Computed values

Within PBE0@PBE, the (110) face of tetragonal indium gallium nitride (InGaN2) [I-42d] (film thickness 5.1 Å) is found to have a calculated energy band gap of 2.18 eV. As measured, In0.5Ga0.5N (alloy, wurtzite, P63mc) has a band gap of 1.75 eV (film, 295 K, optical absorption). A-type Y2O3 [P-3m1] was studied in PBE, where its calculated energy band gap equals 4.24 eV. Experiment gives Y2O3 (Ia-3) a band gap of 5.6 eV (approximate).